TlMnHf2F11 [C2/m]
functional: r2SCAN meta-GGA
largest spin moment on one atom: 4.660 μB

NiCu2 [Fm-3m]
functional: DFT (PBE)
bulk modulus: 116 GPa

1T-hafnium(IV) selenide [No. 164]
functional: CHGNet 0.3.0+D3(BJ) (machine-learned potential)
lowest optical phonon at the zone centre (negative if imaginary): 88.62 cm⁻¹

rhombohedral ordered Sn$_{0.125}$Si$_{0.875}$ [No. 160], under biaxial strain of -2% in the (0001) plane
functional: GFN1-xTB (tight binding)
energy relative to the unstrained cell: 9.112 meV/atom
mean in-plane stress, positive in tension: -3.142 GPa

monoclinic RuTiW$_2$O$_8$ [No. 8]
functional: MACE-MPA-0 (machine-learned potential)
lowest optical phonon at the zone centre (negative if imaginary): -117.6 cm⁻¹

orthorhombic CdMgPCl [No. 25]
functional: DFT (PBE)
shear modulus (Hill average): 13.10 GPa
Young's modulus (Hill average): 34.34 GPa
Poisson's ratio (Hill average): 0.310
longitudinal speed of sound in a polycrystal: 3.918 km/s
transverse speed of sound in a polycrystal: 2.055 km/s

cubic Au$_4$NF [No. 215], at 5 GPa
functional: B3LYP
theoretical band gap: 1.19 eV

rock-salt AgCl [Fm-3m], +2.4% biaxial strain in the (111) plane
functional: r2SCAN meta-GGA
remark: doubtful
hole mass (harmonic mean over directions): 0.697 m_e

Ge3Bi2Te6 [R3m], +1% biaxial strain in the (0001) plane
functional: r²SCAN+rVV10
density of states within about 0.4 eV of the Fermi level: 0.232 states/eV per atom
energy relative to the unstrained cell: 1.275 meV/atom
mean in-plane stress, positive in tension: 0.694 GPa

monoclinic CdSn$_2$CaO$_4$ [No. 6], at 1.5 GPa
functional: DFT-LDA
mean electron effective mass: 0.49 electron masses

monoclinic ordered Ta$_{0.5}$Nb$_{0.5}$P$_2$ [No. 8], +0.75% axial strain in the [100] direction
functional: DFT (PBE)
theoretical band gap: 0.00 eV

rhombohedral ordered In$_{0.5}$Al$_{1.5}$O$_3$ [No. 146]
functional: DFT (PBEsol)
shear modulus (Hill average): 116.6 GPa
Young's modulus (Hill average): 296.0 GPa
elastic constant C11: 407.7 GPa
elastic constant C12: 160.3 GPa
elastic constant C13: 111.7 GPa

monoclinic ordered TiSi$_{0.875}$Ge$_{0.125}$ [No. 10], +1.2% axial strain in the [100] direction
functional: vdW-DF-C09
density of states within about 0.4 eV of the Fermi level: 0.594 states/eV per atom

cubic tripotassium bismuthide [No. 225]
functional: GW (G0W0 from PBE)
theoretical band gap: 0.74 eV

hexagonal dipotassium selenide (K$_2$Se) [No. 194]
functional: MACE-MPA-0 (machine-learned potential)
volume: 32.7 Å³ per atom
measured: K2Se (Fm-3m): volume = 37.69 Å³/atom (diffraction)

tetragonal ordered In$_{0.5}$Al$_{0.5}$N [No. 122]
functional: DFT (PBEsol)
theoretical band gap: 1.26 eV
measured: In0.5Al0.5N (alloy, wurtzite, P63mc): optical gap = 2.56 eV (film, sputtered on sapphire, degenerate n-type 10^20-10^21 cm-3, Burstein-Moss shifted)

CuPt-ordered InGaP2 [R3m], +1.5% biaxial strain in the (0001) plane
functional: DFT (PBEsol)
volume: 23.2 Å³ per atom

Y2Sc3AlN6 [C2/m]
functional: HSE06+D3(BJ)
theoretical smallest direct gap: 2.200 eV

Cs3BiSbBr9 [P3m1]
functional: r2SCAN meta-GGA
remark: doubtful: it includes the strain energy of another functional's geometry
formation energy: -1.51 eV per atom

rhombohedral HfZn$_2$GeO$_6$ [No. 146]
functional: SevenNet-l3i5 (machine-learned potential)
elastic constant C44: 80.18 GPa
Poisson's ratio (Hill average): 0.311
longitudinal speed of sound in a polycrystal: 6.405 km/s
transverse speed of sound in a polycrystal: 3.357 km/s
elastic Debye temperature: 504.8 K

orthorhombic ordered ZrNCl$_{0.5}$Br$_{0.5}$ [No. 25], under biaxial strain of +1.6% in the (001) plane
functional: PBE+D3(BJ)
longest distance from N to its first shell of neighbours: 2.164 Å
strain normal to the (001) plane: -1.583 %

Hf2ZrSSe5 [P3m1], +1.6% biaxial strain in the (0001) plane, other dimensions held
functional: vdW-DF-C09
energy relative to the unstrained cell: 5.905 meV/atom
mean in-plane stress, positive in tension: 2.314 GPa

tetragonal Hf$_2$LaKO$_6$ [No. 121], +3% [001] uniaxial strain, lateral dimensions fixed
functional: DFT (PBEsol)
theoretical smallest direct gap: 4.056 eV

orthorhombic Pb$_6$Cr$_2$Mo [No. 21]
functional: DFT (PBE)
remark: not the ground state; doubtful
net magnetic moment: 0.71 μB per atom